crystal & space group & case & theory & volume [Å³/atom] & experiment \\
\hline
monoclinic ordered BeZnSe$_{1.5}$S$_{0.5}$ & Cm, monoclinic & - & GGA-PBEsol & 18.7 & - \\
monoclinic Co$_2$HfZnZr & C2, monoclinic & - & r²SCAN & 15.4 & - \\
cubic Al$_2$Ir & Fm$\bar{3}$m, cubic & - & AM05+SOC & 16.6 & - \\
SnSi5 & I-4m2 & - & r²SCAN & 22.3 & - \\
tetragonal CuNiPdSi & I$\bar{4}$m2, tetragonal & - & GGA-PBEsol & 11.9 & - \\
tetragonal GeLi$_2$PbS$_4$ & I$\bar{4}$2m, tetragonal & - & PBE0 & 20.8 & - \\
cubic Au & Fm$\bar{3}$m, cubic & - & GGA-PBEsol & 17.0 & volume = 16.96 Å³/atom (diffraction) \\
monoclinic ordered BiSeI$_{0.5}$Br$_{0.5}$ & Pm, monoclinic & ε_[001] = +2.4%, uniaxial & MACE-MPA-0+D3(BJ) (machine-learned potential) & 33.2 & - \\